Calculated properties

1. cubic Sc4C3 [I-43d]: GGA-PBEsol bulk modulus K 124 GPa [observed: bulk modulus = 157 GPa]
2. In2Ga5P3Sb4 [R3m]: GGA-PBEsol bulk modulus K 58 GPa
3. orthorhombic LaZnGe [Cmcm]: r2SCAN meta-GGA bulk modulus K 77 GPa
4. Mg5Rh6Sn [Cmmm]: GGA-PBEsol bulk modulus K 139 GPa
5. orthorhombic GaAl3P2As2 [Amm2]: PET-OMat-S (machine-learned potential) bulk modulus K 72 GPa
6. HgZnS2 [Cm]: Stillinger-Weber (force field) bulk modulus K 76 GPa
7. tetragonal Ti4MoWP4 [P4/m]: GGA-PBEsol bulk modulus K 195 GPa
8. monoclinic Sc4GeO8 [C2/m]: rigid-ion Morse (force field) bulk modulus K 133 GPa